Calculated properties

S at the N position (SN) in N3 Nb1 Ta2 (#174) (1 of 18 replaced) was studied in DFT (PBE), where its density of states within about 0.4 eV of the Fermi level equals 0.183 states/eV per atom. Si at the Al position (SiAl) (4-fold site) in Al3 Au1 La1 (#107) (1 of 15 replaced) was studied in DFT (PBEsol), where its density of states within about 0.4 eV of the Fermi level equals 0.272 states/eV per atom. Within DFT (PBEsol), C1 Ge2 Si1 (#156) is found to have a density of states within about 0.4 eV of the Fermi level of 0.196 states/eV per atom. Hf at the Nb position (HfNb) in C2 Nb1 Si1 Ta2 (#107) (1 of 5 replaced) was studied in DFT (PBE), where its density of states within about 0.4 eV of the Fermi level equals 0.335 states/eV per atom. Within DFT (PBEsol), a neutral missing Hf atom (VHf) (site 2 of 2) in Hf2 N6 Ti1 Zr3 (#156) (48-atom supercell) is found to have a density of states within about 0.4 eV of the Fermi level of 0.306 states/eV per atom. Experimentally, Ti0.75Nb0.25C (alloy, Fm-3m) has a Young's modulus of 497 GPa (nanoindentation). Within r2SCAN meta-GGA, Ti3NbC4 (Pm-3m) is found to have a density of states within about 0.4 eV of the Fermi level of 0.225 states/eV per atom, a shear modulus (Hill average) of 201.8 GPa, a Young's modulus (Hill average) of 487.4 GPa, a Poisson's ratio (Hill average) of 0.208, a longitudinal speed of sound in a polycrystal of 9.833 km/s and a transverse speed of sound in a polycrystal of 5.973 km/s. A neutral missing Mg atom (VMg) in Au3 Be4 Mg1 (#146) (32-atom supercell) was studied in DFT (PBE), where its density of states within about 0.4 eV of the Fermi level equals 0.238 states/eV per atom. As at the P position (AsP) in B1 C1 Mo4 P2 (#164) (1 of 8 replaced) was studied in DFT (PBE), where its density of states within about 0.4 eV of the Fermi level equals 0.653 states/eV per atom. Co1 Ga4 Th1 (#63) was studied in r2SCAN meta-GGA, where its density of states within about 0.4 eV of the Fermi level equals 0.384 states/eV per atom. A neutral missing Si atom (VSi) (site 3 of 4) in La1 Si4 Ti3 (#6) (32-atom supercell) was studied in r2SCAN meta-GGA, where its density of states within about 0.4 eV of the Fermi level equals 0.656 states/eV per atom. Within DFT-LDA, Sb at the W position (SbW) in Se3 Ta1 Te1 W1 (#156) (1 of 4 replaced) is found to have a density of states within about 0.4 eV of the Fermi level of 0.586 states/eV per atom. Nb substituting for Zr (15-fold site) in Zr2TiPtSi4 (Pm) (25% Nb) was studied in DFT (PBEsol), where its density of states within about 0.4 eV of the Fermi level equals 0.531 states/eV per atom.